PET-MAD-S 1.6 (machine-learned potential) run on cubic titanium monocarbide, at 2 GPa finished: cell volume per atom = 10.2 Å³/atom [observed: TiC (Fm-3m) at ambient pressure: volume = 10.13 Å³/atom (diffraction)]
rev-vdW-DF2 run on Ge3Ga2S6 in R3m finished: formation energy from the elements = -0.49 eV/atom
vdW-DF-C09 run on BiCuCoSn in P3m1 finished: cell volume per atom = 18.5 Å³/atom
r2SCAN run on boron nitride (BN), freestanding sheet finished: lowest zone-centre optic mode frequency (negative when imaginary) = 828.4 1/cm
r2SCAN run on In2AlP2Bi in No. 156 finished: electronic DOS in a window of about ±0.2 eV centered on the Fermi energy = 0.178 states/eV per atom
PBE0@PBE run on Li7BiO6 in R3 finished: theoretical bandgap = 4.51 eV
PET-OMat-S (machine-learned potential) run on Ga2InAs2Sb in No. 119, under +2.4% shear between [110] and [001] finished: strain energy Es = 1.823 meV/atom, shearing stress (τ) = 0.886 GPa
PBE run on FeRuBr6, freestanding sheet, biaxial in-plane strain ε = +1.6% (remark: doubtful) finished: vacuum work function = 5.84 eV
revPBE run on CuTi in No. 187, at 10 GPa finished: electronic DOS in a window of about ±0.2 eV centered on the Fermi energy = 1.094 states/eV per atom, Fermi-surface average of vF = 2.875 10⁵ m/s
MACE-MPA-0+D3(BJ) (machine-learned potential) run on ordered In0.5Ga0.5P in No. 31, ε_[100] = +1%, uniaxial finished: cell volume per atom = 23.1 Å³/atom
PBE run on HfAs in No. 225 finished: cell volume per atom = 19.9 Å³/atom
mBJ run on SnSi2O6 in No. 5 finished: electron effective mass = 0.79 m₀